Calculated properties

With optPBE-vdW, we obtain for rhombohedral beta-CuCNS (+2% uniaxial strain along [11-20], other dimensions held) a calculated direct gap Eg,dir of 2.456 eV. Measurements on CuCNS (rhombohedral beta-CuCNS, R3m) find a smallest direct gap of 3.84 eV (film, UV-vis absorption).
With HSE06 hybrid DFT, we obtain for BaAu₂P₄ (Fddd) (+1% biaxial strain in the (010) plane) a calculated direct gap Eg,dir of 1.141 eV, a strain energy of 0.699 meV atom⁻¹ and a mean in-plane stress σ∥ (positive = tensile) of 0.477 GPa.